{"formula": "LiPdGa2", "sg": "Fm-3m", "xc": "DFT-PBE", "volume per atom [Å³/atom]": 14.8, "experiment": "volume 13.87 Å³/atom (diffraction)"}
{"formula": "Na2HgPb", "sg": "F-43m", "xc": "DFT-r2SCAN", "volume per atom [Å³/atom]": 25.0}
{"formula": "AcNi4Pb", "sg": "Cmmm", "xc": "DFT-r2SCAN", "volume per atom [Å³/atom]": 17.1}
{"formula": "NiMn3S6", "sg": "C2/m", "xc": "DFT-r2SCAN", "volume per atom [Å³/atom]": 17.2}
{"formula": "Ni2Ga2O5", "sg": "C2/m", "xc": "r²SCAN+U", "volume per atom [Å³/atom]": 10.0}
{"formula": "rhombohedral sodium hexafluoroarsenate(V)", "xc": "DFT-r2SCAN", "volume per atom [Å³/atom]": 13.6}
{"formula": "RbPb3O6", "sg": "Cm", "case": "spin polarisation off", "xc": "DFT-r2SCAN", "volume per atom [Å³/atom]": 20.9}
{"formula": "Na2RaSiO4", "sg": "P21/m", "xc": "DFT-r2SCAN", "volume per atom [Å³/atom]": 15.1}
{"formula": "CePtSb", "sg": "P63mc", "xc": "DFT-r2SCAN", "volume per atom [Å³/atom]": 24.7}
{"formula": "Zr5Ti2Mo9Si2", "sg": "P3m1", "xc": "DFT-PBE", "volume per atom [Å³/atom]": 17.6}
{"formula": "MoGeSb", "sg": "Pmmn", "xc": "DFT-r2SCAN", "volume per atom [Å³/atom]": 18.3}
{"formula": "CsOs2P2", "sg": "I4/mmm", "case": "spin polarisation off", "xc": "DFT-r2SCAN", "volume per atom [Å³/atom]": 22.8}
{"formula": "neptunium monotelluride", "sg": "Fm-3m", "xc": "DFT-r2SCAN", "volume per atom [Å³/atom]": 31.4}
{"formula": "LuAsO4", "sg": "P2/c", "xc": "DFT-HSE06", "volume per atom [Å³/atom]": 11.0, "experiment": "LuAsO4 (I41/amd): volume 12.53 Å³/atom (diffraction)"}
{"formula": "MgTi2Cu2P4", "sg": "P-3m1", "xc": "DFT-r2SCAN", "volume per atom [Å³/atom]": 15.6}
{"formula": "CoRh2Zn", "sg": "P4/mmm", "xc": "DFT-r2SCAN", "volume per atom [Å³/atom]": 13.2}
{"formula": "thallium monoiodide", "sg": "R-3", "xc": "r²SCAN+rVV10", "volume per atom [Å³/atom]": 40.9, "experiment": "TlI (Pm-3m): volume 36.99 Å³/atom (diffraction)"}
{"formula": "TlCrCl3", "sg": "P3121", "xc": "r²SCAN+U", "volume per atom [Å³/atom]": 24.8}
{"formula": "dilithium nickel tetrafluoride", "sg": "Imma", "xc": "DFT-PBE", "volume per atom [Å³/atom]": 10.6}
{"formula": "BeF2", "sg": "I-4", "xc": "DFT-PBE", "volume per atom [Å³/atom]": 20.0, "experiment": "BeF2 (P6222): volume 12.43 Å³/atom (diffraction)"}
{"formula": "Na5Fe3O8", "sg": "C2/m", "xc": "r²SCAN+U", "volume per atom [Å³/atom]": 10.6}
{"formula": "Ta6AuSn", "sg": "Pm-3", "xc": "DFT-PBE", "volume per atom [Å³/atom]": 18.4}
{"formula": "Cr4O11", "sg": "P1", "xc": "DFT-r2SCAN", "volume per atom [Å³/atom]": 15.8}
{"formula": "KB5O7(OH)2·H2O", "sg": "P21/c", "xc": "r²SCAN+rVV10", "volume per atom [Å³/atom]": 9.7, "experiment": "volume 10.09 Å³/atom (293 K, diffraction)"}